DFT results

[LDA] C6 N6 O3 (space group P6_3/m, hexagonal), at 2 GPa: calculated energy band gap = 2.0 eV
[optPBE-vdW] SiP (space group R-3m), at 1.5 GPa: calculated energy band gap = 0.5 eV; vs lab value: SiP (Cmc21) at ambient pressure: band gap 1.71 eV
[r²SCAN] Cd3 Mn1 Se4 (space group R3m, rhombohedral) (remark: not the ground state): calculated energy band gap = 0.6 eV
[HISS] B2 Cd1 O3 S3 Zr1 (space group P1, triclinic): calculated energy band gap = 3.9 eV
[HSE06] AgPbSeF (space group P4/nmm), -1.5% biaxial strain in the (001) plane: calculated energy band gap = 2.0 eV
[r²SCAN] C1 Ca2 Cd1 Ir1 (space group P4/mmm, tetragonal): calculated energy band gap = 0.0 eV
[HSE06] Cd1 Pt2 (space group P-3m1, trigonal), lattice parameters set to Pt2Ag values: calculated energy band gap = 0.0 eV
[GW (G0W0 from LDA)] rock-salt SrO (space group Fm-3m): calculated energy band gap = 5.4 eV; vs lab value: band gap 5.7 eV
[HSE06] Al1 Ga2 In3 P6 (space group C222, orthorhombic), lattice parameters set to In3Ga2AlAs6 values: calculated energy band gap = 1.3 eV
[r2SCAN+D4] As1 Cu3 Se4 (space group P-43m, cubic): calculated energy band gap = 0.0 eV; vs lab value: As1 Cu3 Se4 (I-42m): band gap 0.88 eV (298 K)
[HSE06] O6 Se2 Sn1 (space group P2_1/c, monoclinic), (100) plane strained biaxially by -2.4%: calculated energy band gap = 5.0 eV
[HSE06] O6 Ra2 Sr1 W1 (space group C2/m, monoclinic): calculated energy band gap = 4.3 eV
[r2SCANh] Al1 In1 N2 (space group P-4m2, tetragonal), under uniaxial strain of +1% in the [100] direction: calculated energy band gap = 2.2 eV; vs lab value: Al0.5In0.5N (alloy, wurtzite, P63mc): optical gap 2.56 eV (film, sputtered on sapphire, degenerate n-type 10^20-10^21 cm-3, Burstein-Moss shifted)
[PBEsol] Be1 Cl3 Rb1 (space group Cmc2_1, orthorhombic), under uniaxial strain of +0.8% in the [001] direction: calculated energy band gap = 5.3 eV
[r²SCAN] lanthanum disulfide (LaS2) (space group P2_1/c, monoclinic), lattice parameters set to LaSe2 values: calculated energy band gap = 1.2 eV
[LDA] As1 Ga1 In2 N2 (space group P3m1, trigonal): calculated energy band gap = 0.0 eV
[rMS-RPBEl] Ru6 Si1 Zn1 (space group P4/mmm, tetragonal): calculated energy band gap = 0.0 eV
[PBEsol] Ca1 Pt3 Sr1 Zn1 (space group R3m, rhombohedral), under uniaxial strain of +0.75% in the [1-100] direction: calculated energy band gap = 0.0 eV
[r²SCAN] Al5 Nb1 Ni4 (space group P4/mmm, tetragonal): calculated energy band gap = 0.0 eV
[WC] ZrRhAs (space group F-43m): calculated energy band gap = 1.2 eV
[r2SCAN+rVV10] Hg1 Se1 Sn1 (space group Cmme, orthorhombic), (001) plane strained biaxially by +2%: calculated energy band gap = 0.0 eV
[HSE06] Cd3Mg3S2Se4 (space group P3m1): calculated energy band gap = 2.2 eV
[HSE06] Au1 La3 S6 (space group P-1, triclinic), (001) plane strained biaxially by -1.2%: calculated energy band gap = 1.6 eV
[N12-SX] barium hexafluorozirconate (BaZrF6) (space group Cmme, orthorhombic): calculated energy band gap = 9.0 eV